First-principles data

DFT (PBE) predicts that AlNbO4 in No. 65 has a length of lattice vector a of 6.431 Å, a lattice constant b of 6.581 Å, a unit-cell edge length c of 2.996 Å, a volumetric mass density of 4.816 g/cm3, a mean nearest-neighbour (NN) spacing of 1.958 Å and an average distance between Nb and its 6 nearest neighbours of 1.991 Å.

DFT (r2SCAN) predicts that CSi7 in No. 25 has a length of lattice vector a of 3.633 Å, a lattice constant b of 7.358 Å and a unit-cell edge length c of 5.175 Å.

DFT (PBEsol) predicts that YSi2TaO8 in I-4m2 has a length of lattice vector a of 6.665 Å and a unit-cell edge length c of 5.934 Å.

r2SCAN+D3(BJ) gives Ta substituting for W in WMoS2Se2 in P3m1 (1 in 4) a length of lattice vector a of 3.261 Å, a unit-cell edge length c of 12.52 Å, an average nearest-neighbor distance at the 6-coordinate dopant site of 2.495 Å and a ΔV/V (per-atom volumes) of 0.529 %.

PBE+D3(BJ) predicts that Ta2NiSe5 in Cmcm has a length of lattice vector a of 3.444 Å, a lattice constant b of 12.68 Å, a unit-cell edge length c of 15.56 Å, a volumetric mass density of 7.971 g/cm3, a mean nearest-neighbour (NN) spacing of 2.467 Å and an average layer-to-layer distance of 6.340 Å.

DFT (PBE) predicts that CuAu-I-type AsGa2Sb has a length of lattice vector a of 4.231 Å and a unit-cell edge length c of 5.995 Å.

DFT (PBE) gives Ga3Ta2 in No. 83 a length of lattice vector a of 6.398 Å and a unit-cell edge length c of 4.047 Å.

DFT (PBEsol) predicts that B6Y in No. 221 has a length of lattice vector a of 4.075 Å. In experiments on B6Y (Pm-3m), a = 4.102 Å (CaB6 type, polycrystal, prepared by borothermal method).

DFT (PBEsol) gives Fe3Sn in Fm-3m a length of lattice vector a of 5.914 Å.

PBE+D3(BJ) gives Bi_Se in S3SeSnW in No. 156 (-1% biaxial strain in the (0001) plane, 1/4 doping) a length of lattice vector a of 3.362 Å, a unit-cell edge length c of 12.04 Å, an average nearest-neighbor distance at the 3-coordinate dopant site of 2.882 Å and a ΔV/V (per-atom volumes) of -0.607 %.

DFT (PBE) gives AlInNSb in No. 160 a length of lattice vector a of 3.944 Å and a unit-cell edge length c of 19.84 Å.

DFT (r2SCAN) predicts that B_Be in BeO4Te in No. 82 (on 1 of 5 sublattice sites) has a length of lattice vector a of 4.874 Å, a unit-cell edge length c of 7.278 Å, an average nearest-neighbor distance at the 4-coordinate dopant site of 1.477 Å and a ΔV/V (per-atom volumes) of -2.658 %.

DFT (PBE) predicts that vanadium at the Sn position (next to 6 Se) in a sheet of SSe3Sn2 (on 1 of 12 sublattice sites) has a length of lattice vector a of 7.611 Å, a height difference Δz between the highest and lowest atoms of 3.232 Å, an average nearest-neighbor distance at the 6-coordinate dopant site of 2.556 Å and a per-atom area change ΔA/A0 of -1.055 %.

DFT (PBEsol) gives CsI3 in Pnma a length of lattice vector a of 10.83 Å, a lattice constant b of 6.779 Å and a unit-cell edge length c of 10.07 Å. In experiments on it, a = 11.09, b = 6.86, c = 9.98 Å (diffraction, on the paper's own axes).

DFT (PBE) predicts that Pb_Al (site 1 of 3) in Al3In2Sb5 in No. 8 (on 1 of 9 sublattice sites) has a length of lattice vector a of 7.908 Å, a lattice constant b of 4.563 Å, a unit-cell edge length c of 18.72 Å, an average nearest-neighbor distance at the 4-coordinate dopant site of 3.000 Å and a ΔV/V (per-atom volumes) of 2.847 %.

DFT (r2SCAN) gives CN4Nb2Ti3 in No. 8 a length of lattice vector a of 10.14 Å, a lattice constant b of 3.062 Å, a unit-cell edge length c of 7.515 Å and a cell angle beta (conventional cell) of 119.7 degrees.

DFT (r2SCAN) gives GeO4Si in No. 20 a length of lattice vector a of 7.035 Å, a lattice constant b of 7.043 Å, a unit-cell edge length c of 6.942 Å, a volumetric mass density of 3.181 g/cm3, a mean nearest-neighbour (NN) spacing of 1.640 Å and a smallest interatomic separation of 1.621 Å.

DFT (PBE) predicts that AlB2-type B2Y (at a (0001) biaxial strain of -1%) has a length of lattice vector a of 3.263 Å and a unit-cell edge length c of 3.873 Å. Experimentally, unstrained B2Y (P6/mmm) has a = 3.304, c = 3.846 Å (diffraction).

DFT (PBE) predicts that Ge_Al (next to 8 Al and 4 Mo) in Al6MoNb in No. 123 (on 1 of 24 sublattice sites) has a length of lattice vector a of 3.839 Å, a unit-cell edge length c of 8.491 Å, an average nearest-neighbor distance at the 12-coordinate dopant site of 2.766 Å and a ΔV/V (per-atom volumes) of 0.411 %.

DFT (PBEsol) predicts that a nanosheet of MoS2 has a length of lattice vector a of 3.140 Å and a height difference Δz between the highest and lowest atoms of 3.120 Å.

DFT (PBEsol) predicts that N_O (site 5 of 6) in CdMgO3Zn in No. 156 (on 1 of 18 sublattice sites) has a length of lattice vector a of 3.326 Å, a unit-cell edge length c of 16.51 Å, an average nearest-neighbor distance at the 4-coordinate dopant site of 2.103 Å and a ΔV/V (per-atom volumes) of 0.141 %.

DFT (r2SCAN) gives Sn substituting for Al (site 3 of 3) in Mg2GaAl3O8 in P1 (1 in 6) a length of lattice vector a of 3.171 Å, a lattice constant b of 5.566 Å, a unit-cell edge length c of 8.559 Å, an average nearest-neighbor distance at the 6-coordinate dopant site of 2.254 Å and a ΔV/V (per-atom volumes) of 5.236 %.

DFT (PBEsol) gives Bi_Cd in CdHg2Te3 in No. 8 (on 1 of 5 sublattice sites) a length of lattice vector a of 8.027 Å, a lattice constant b of 13.87 Å, a unit-cell edge length c of 4.657 Å, an average nearest-neighbor distance at the 4-coordinate dopant site of 3.028 Å and a ΔV/V (per-atom volumes) of 2.370 %.

DFT (PBEsol) predicts that Li7Sn2 in No. 65 has a length of lattice vector a of 9.718 Å, a lattice constant b of 13.67 Å and a unit-cell edge length c of 4.656 Å. As measured, it has a = 9.8, b = 13.8, c = 4.75 Å (diffraction, on the paper's own axes).